Simulation summary

hybrid DFT (HSE06) predicts that Sn substituting for V in VTe2 (space group P-3m1) (1 in 9) (remark: doubtful: it includes the strain energy of another functional's geometry) has a ΔE_sub of 1.69 eV.

MN12-SX predicts that MgTa2O6 (space group P42/mnm) has a theoretical largest energy gap near the Fermi level of 4.608 eV and a theoretical occupied-unoccupied gap of 4.608 eV. As measured, MgTa2O6 (P42/mnm) has an optical gap of 4.28 eV (at an unstated temperature, from the absorption edge in transmission, on a single crystal).

PBEsol+D3 predicts that the (100) surface of tetragonal CdIn₂GeAs₄ (space group I-42m) (6.0 Å thin film) has an electron affinity (EA) of 4.22 eV.

hybrid DFT (HSE06) predicts that Mo_Hf in rhombohedral ordered Hf₀.₅Zr₀.₂₅Ti₀.₂₅N (space group R-3m) (1 out of 8) has a near-Fermi-level density of states (DOS, window half-width ≈ 0.4 eV) of 0.271 states/eV per atom.

DFT (PBEsol) predicts that cubic PtZn₇ (space group Fm-3m) has an incompressibility of 123 GPa.

DFT (PBEsol) gives P_N (next to 1 Ge and 3 Si) in rhombohedral ordered Sn₀.₅GeSi₁.₅N₄ (space group R-3m) (1 out of 16) a ΔE_sub of 2.94 eV.

DFT (r2SCAN) gives the (001) surface of InRhO₃ perovskite (5.3 Å thin film) an ionization potential of 5.31 eV.

DFT (r2SCAN) gives trigonal BaVRuO₆ (space group P312) (remark: not the ground state) a heat of formation of -2.18 eV atom⁻¹.